Simulation summary

Bi2Sb2Se3Te3 (space group Cm), uniaxial strain ∥ [010]: -1% by PBE+D3(BJ) -> mean atomic volume 30 Å³/atom
NbSe2, 2D sheet, -1.2% in-plane biaxial strain by DFT-PBE -> electronic density of states near the Fermi level (within about 0.2 eV) 0.879 states/eV per atom, E(ε) − E(0) 3.762 meV per atom, mean normal membrane stress (tension positive) -1.495 N/m
KLaO6Ru2 (space group P4/mmm) by SevenNet-l3i5 (machine-learned potential) -> second-order elastic constant C44 51.89 GPa, VRH Poisson's ratio 0.343, longitudinal wave velocity of the polycrystalline aggregate 6.272 km/s, S-wave velocity of the polycrystalline material 3.065 km/s, elastic-constant Debye temperature T_D 439.8 K
Al2As2GaInSb2 (space group Cc) by SevenNet-l3i5 (machine-learned potential) -> mean atomic volume 28 Å³/atom
ZnHgS2 (space group P3m1) by optB88-vdW (remark: without LO-TO splitting) -> highest-frequency Γ mode without LO–TO splitting 314 1/cm
Sn3GeO8 (space group Immm) by DFT-PBE -> unit-cell parameter a 6.302 Å, b lattice parameter 6.694 Å, c 6.717 Å, density ρ 6.527 g cm⁻³, mean nearest-neighbor separation 1.989 Å, shortest O nearest-neighbour distance 1.936 Å
Al4CHf8N3 (space group P-3m1) by PET-OMat-S (machine-learned potential) -> formation energy from the elements -1.0 eV atom⁻¹
CoGe2Pt3Si2 (space group Pm), constrained to the CoNi3Ge2Si2 lattice by DFT-PBEsol -> mean nearest-neighbor separation 2.287 Å, average of the 10 shortest interatomic distances from the Pt site 2.535 Å
CrHf2N3 (space group P-3m1) by rSCAN -> electronic density of states near the Fermi level (within about 0.2 eV) 0.286 states/eV per atom, spin polarisation of the electronic states near the Fermi level -12.64 %, maximum local spin moment 2.281 μB
PPbS3 (space group P2_1/c), constrained to the PbPSe3 lattice by r2SCANh -> theoretical energy gap 3.4 eV [expt.: unstrained PPbS3 (P21/c): band gap 2.57 eV]
rock-salt HgTe (space group Fm-3m), started as rocksalt by rSCAN (remark: doubtful: it includes the strain energy of another functional's geometry) -> total energy with respect to the P3221 structure 106.5 meV per atom
I5Pb2Rb (space group I4/mcm), under 2 GPa by PBE0@PBE -> theoretical energy gap 3.2 eV
MgZnO2 (space group R-3m) by DFT-PBE -> Hill shear modulus 101.7 GPa, VRH-averaged elastic modulus E 255.4 GPa, total energy with respect to the R3m structure -47.69 meV per atom
TiMoN2 (space group P-3m1) by DFT (LDA) (remark: doubtful) -> electronic density of states near the Fermi level (within about 0.2 eV) 0.263 states/eV per atom
AlGaS3 (space group R3c) by DFT-PBE -> mean atomic volume 18 Å³/atom
GaN by PBEsol+D3(BJ) -> average high-frequency dielectric constant 5.896, directionally averaged long-wavelength refractive index 2.428 [expt.: electronic permittivity 5.4 (wurtzite), refractive index 2.4 (hexagonal)]
Fe3S4 (space group Fd-3m) by DFT-PBE -> electronic density of states near the Fermi level (within about 0.4 eV) 0.901 states/eV per atom, spin polarisation of the electronic states near the Fermi level -32.22 %, maximum local spin moment 1.733 μB
hcp Os, +2% equibiaxial strain in (11-20) by SevenNet-l3i5 (machine-learned potential) -> E(ε) − E(0) 18.93 meV per atom, ⟨σ_∥⟩ (tension positive) 10.52 GPa
CrF2 (space group P2_1/c), uniaxial strain ∥ [100]: +2.25% by DFT (r2SCAN) -> mean atomic volume 13 Å³/atom [expt.: unstrained CrF2 (P21/c): volume 12.96 Å³/atom (diffraction)]
Cr3Fe3Ir2 (space group P-6m2) by SevenNet-l3i5 (machine-learned potential) -> formation energy from the elements -0.1 eV atom⁻¹
Hf2Zr3NbN6 (space group P3m1) by PET-OMat-S (machine-learned potential) -> formation energy from the elements -1.6 eV atom⁻¹
GeO4Si (space group Cmmm), uniaxial strain ∥ [001]: +1.2% by DFT-PBEsol -> min. optical phonon freq. at Γ (imag. as negative) 185.9 1/cm, average high-frequency dielectric constant 3.921
TiPtSe4 (space group P-3m1), -1% biaxial strain in the (0001) plane by DFT (LDA) -> theoretical energy gap 0.0 eV
In4SSe2Te (space group R3m) by DFT (LDA) -> second-order elastic constant C44 12.61 GPa, VRH Poisson's ratio 0.292